Simulation summary

At the r²SCAN+rVV10 level, monoclinic TlSn₂Cl₆ [C2/m, monoclinic] shows a unscreened plasma energy of free electrons of 2.76 eV, a least unscreened plasma energy over polarisations of 0.10 eV, a lowest plasmon of 2.40 eV, an interband onset of 3.98 eV, a width of clear window above plasmon of 1.58 eV and a sunlight absorbed by an opaque piece of 69 %.

According to r2SCAN, tetragonal Y₄P₃S [I4/mmm, tetragonal] has a unscreened plasma energy of free electrons of 3.91 eV, a least unscreened plasma energy over polarisations of 3.73 eV, a lowest plasmon of 1.27 eV, a width of clear window above plasmon of 0.31 eV, a sunlight absorbed by an opaque piece of 62 % and a daylight through a 10 nm film of 53 %.

At the r2SCAN level, hexagonal Zr₄AlGeC₂ [P-6m2, hexagonal] shows a unscreened plasma energy of free electrons of 3.91 eV, a least unscreened plasma energy over polarisations of 2.93 eV, a lowest plasmon of 17.81 eV, a sunlight absorbed by an opaque piece of 47 %, a daylight through a 10 nm film of 30 % and a width of hyperbolic range of 0.00 eV.

According to r2SCAN, orthorhombic RhPt₂ [Immm, orthorhombic] has a unscreened plasma energy of free electrons of 7.43 eV, a least unscreened plasma energy over polarisations of 7.21 eV, a plasmonic quality −ε1/ε2 at 633 nm of 0.85, a sunlight absorbed by an opaque piece of 22 %, a daylight through a 10 nm film of 14 % and a width of hyperbolic range of 0.00 eV.

According to r2SCAN, ZrSi2-type hafnium disilicide has a unscreened plasma energy of free electrons of 3.96 eV, a least unscreened plasma energy over polarisations of 2.70 eV, a lowest plasmon of 19.01 eV, a sunlight absorbed by an opaque piece of 46 %, a daylight through a 10 nm film of 18 % and a width of hyperbolic range of 0.00 eV. Experiment gives it a plasma energy of 1.5 eV (Drude parameters from optical data collated by Nava et al.).

According to r2SCAN, monoclinic NiPd₂Ga₈ [C2/m, monoclinic] has a unscreened plasma energy of free electrons of 5.73 eV, a least unscreened plasma energy over polarisations of 5.35 eV, a lowest plasmon of 14.72 eV, a plasmonic quality −ε1/ε2 at 633 nm of 0.55, a sunlight absorbed by an opaque piece of 29 % and a daylight through a 10 nm film of 17 %.

At the r2SCAN level, tetragonal CuAg₂Au [P4mm, tetragonal] shows a unscreened plasma energy of free electrons of 8.51 eV, a least unscreened plasma energy over polarisations of 7.93 eV, a plasmonic quality −ε1/ε2 at 633 nm of 4.7, a sunlight absorbed by an opaque piece of 17 %, a daylight through a 10 nm film of 54 % and a width of hyperbolic range of 0.00 eV.

According to r2SCAN, tetragonal Sc₂PtGa₂ [P4/mbm, tetragonal] has a unscreened plasma energy of free electrons of 3.51 eV, a least unscreened plasma energy over polarisations of 2.41 eV, a lowest plasmon of 13.54 eV, a sunlight absorbed by an opaque piece of 47 %, a daylight through a 10 nm film of 25 % and a width of hyperbolic range of 0.00 eV.

At the r2SCAN level, Cu2GeSiAs4 [I-4] shows a unscreened plasma energy of free electrons of 3.93 eV, a least unscreened plasma energy over polarisations of 3.81 eV, a lowest plasmon of 17.03 eV, a sunlight absorbed by an opaque piece of 54 %, a daylight through a 10 nm film of 57 % and a width of hyperbolic range of 0.00 eV.

According to r2SCAN, monoclinic Sc₂AlGe₂ [C2/m, monoclinic] has a unscreened plasma energy of free electrons of 2.92 eV, a least unscreened plasma energy over polarisations of 2.52 eV, a lowest plasmon of 16.11 eV, a sunlight absorbed by an opaque piece of 46 %, a daylight through a 10 nm film of 22 % and a width of hyperbolic range of 0.00 eV.

At the r2SCAN level, rhombohedral YMg₂Ag₂Sn₂ [R-3m, rhombohedral] shows a unscreened plasma energy of free electrons of 4.42 eV, a lowest plasmon of 12.57 eV, a sunlight absorbed by an opaque piece of 48 %, a daylight through a 10 nm film of 20 %, a width of hyperbolic range of 0.00 eV and a mean interband ε2 from 800 to 2500 nm of 12.

At the r2SCAN level, tetragonal YPd₄Sn₆ [I-42m, tetragonal] shows a unscreened plasma energy of free electrons of 4.02 eV, a least unscreened plasma energy over polarisations of 3.04 eV, a lowest plasmon of 13.04 eV, a sunlight absorbed by an opaque piece of 38 %, a daylight through a 10 nm film of 21 % and a width of hyperbolic range of 0.00 eV.

According to r²SCAN+rVV10, monoclinic ordered Sr₀.₅Ca₀.₅Bi₂ [Pm, monoclinic] has a unscreened plasma energy of free electrons of 4.63 eV, a least unscreened plasma energy over polarisations of 1.61 eV, a lowest plasmon of 13.04 eV, a plasmonic quality −ε1/ε2 at 633 nm of 0.25, a sunlight absorbed by an opaque piece of 37 % and a daylight through a 10 nm film of 29 %.

At the r2SCAN level, monoclinic Ta₆Nb₂Au [C2/m, monoclinic] shows a unscreened plasma energy of free electrons of 3.59 eV, a least unscreened plasma energy over polarisations of 3.34 eV, a lowest plasmon of 21.33 eV, a plasmonic quality −ε1/ε2 at 633 nm of 0.43, a sunlight absorbed by an opaque piece of 33 % and a daylight through a 10 nm film of 20 %.

At the r2SCAN level, tetragonal ZrMn₄Si₂ [P4₂/mnm, tetragonal] shows a unscreened plasma energy of free electrons of 2.42 eV, a least unscreened plasma energy over polarisations of 2.31 eV, a lowest plasmon of 18.02 eV, a sunlight absorbed by an opaque piece of 44 %, a daylight through a 10 nm film of 23 % and a width of hyperbolic range of 0.00 eV.

At the r2SCAN level, tetragonal Ag₉Zn₂Al [P4/mmm, tetragonal] shows a unscreened plasma energy of free electrons of 7.82 eV, a least unscreened plasma energy over polarisations of 7.58 eV, a plasmonic quality −ε1/ε2 at 633 nm of 2.1, a sunlight absorbed by an opaque piece of 15 %, a daylight through a 10 nm film of 37 % and a width of hyperbolic range of 0.00 eV.